Simulation summary

crystal & space group & case & method & result & expt. \\
\hline
Ge1 Li1 Sb1 Te3 & No. 160 & - & r²SCAN & high-frequency dielectric constant 21.21 & - \\
Os1 Re2 Si1 V2 & No. 65 & - & r²SCAN & calculated band gap 0.00 eV & - \\
As1 Ba1 Pt1 & No. 194 & - & r²SCAN & average volume per atom 26.0 Å³/atom & - \\
Ba1 Na2 P2 Rb2 & No. 166 & - & r²SCAN+rVV10 & calculated Kane energy at the minimum direct band gap 1.58 eV & - \\
Cs2SnI6 & Fm-3m & - & r²SCAN+rVV10, averaged at 300 K & direction-averaged hole mass 1.16 m0 & - \\
Mg4As2N & I4/mmm & - & r²SCAN & r2SCAN square-wire resistivity ρ (w = 8 nm, T = 300 K) 78.6 μΩ cm & - \\
Pt3 Te2 & No. 166 & - & vdW-DF-cx & formation energy per atom -0.14 eV per atom & - \\
Ba1 La2 O5 Zn1 & No. 140 & temperature: 300 & Boltzmann equation in r²SCAN & average lattice thermal conductivity at 300 K (r2SCAN) 2.55 W/(m K); worst-direction phonon thermal conductivity k_ph at 300 K (Boltzmann transport, r2SCAN) 2.42 W/(m K); ratio of κ_L in the most conductive direction to that in the least conductive at 300 K (Boltzmann transport, r²SCAN) 1.16; average frequency-normalised phonon linewidth at 300 K (Boltzmann transport, r2SCAN) 3.5 %; Wigner coherence term as a fraction of the total lattice thermal conductivity at 300 K (r2SCAN, Boltzmann transport) 18 % & - \\
CsNbB2O6 & Pmn21 & - & r²SCAN & average volume per atom 14.8 Å³/atom & volume = 14.58 Å³/atom (diffraction) \\
Mg1 Ni1 Pd1 Sn1 & No. 216 & - & GGA-PBEsol & logarithmically averaged phonon energy ħω_log 10.2 meV; London magnetic penetration depth of the defect-free crystal 35 nm; coherence length ξ of the defect-free superconductor 2489 nm; λ⟨ω²⟩ 71 meV² & - \\
Ca1 Pb1 Tl2 & No. 123 & - & r²SCAN & formation energy per atom -0.32 eV per atom & - \\
Na2As2SeS3 & P1 & - & HSE & calculated minimum direct band gap 2.03 eV & - \\